Simulation summary

When HfSi2O6 (space group C2/c, no. 15) is calculated with TASK, the computed Eg^dir − Eg (TASK) is 0.12 eV.
We ran r2SCAN meta-GGA on the (100) face of Ta3HfSi2 (space group Fmm2, no. 42) and found that its work function φ is 4.52 eV.
We ran r2SCAN meta-GGA on hexagonal MgCsCl3 and found that its computed smallest direct gap is 6.09 eV. In the lab, it shows a band gap of 8.5 eV.
We ran r2SCAN meta-GGA on CuTi3O (space group Cmcm, no. 63) and found that its crystal density is 5.71 g/cm3, its energy relative to competing phases is 27 meV/atom, its crystal binding energy relative to isolated atoms is 5.39 eV atom⁻¹ and its N(EF) is 0.74 per eV per atom.
When BaSF (space group C2/m, no. 12) is calculated with HSE06 hybrid DFT, the computed smallest direct gap is 3.68 eV. In the lab, BaSF (C2/m) shows a band gap of 2.7 eV (optical reflectance).
We ran r2SCAN meta-GGA on the (105) surface of TaMo7 (space group Immm) and found that its specific surface energy is 3.28 J m⁻².
We ran r2SCAN meta-GGA on Mn2Fe7 (space group P-3m1) and found that its E_form is 0.10 eV atom⁻¹.
When the (10-11) face of Ti4GeN3 (space group P6_3/mmc, no. 194) is calculated with r2SCAN meta-GGA, the specific surface energy is 1.84 J m⁻².
We ran r2SCAN meta-GGA on TaMnIr2 (space group P4/mmm) and found that its site magnetic moment (max.) is 3.48 μ_B, its volume magnetization μ0M is 0.00 T, its abs(P(EF)) is 0.00 % and its energy of the lowest non-ferromagnetic order relative to the ferromagnetic state is -64 meV per magnetic atom.
When the (0001) face of brucite MgO2H2 (space group P-3m1, no. 164) is calculated with r²SCAN+rVV10, the E_vac − E_VBM is 4.73 eV.
When Cd2BaCl6 (space group P-31m, no. 162) is calculated with r²SCAN+rVV10, the B0 is 32 GPa.
We ran derived from the RPA on the spins' coupling (on r²SCAN+U's orbitals) on Fe2BaO4 (space group Cmc2_1, no. 36) and found that its RPA stabilization energy of the lowest antiferro- or ferrimagnetic order over FM is 321 meV per magnetic atom.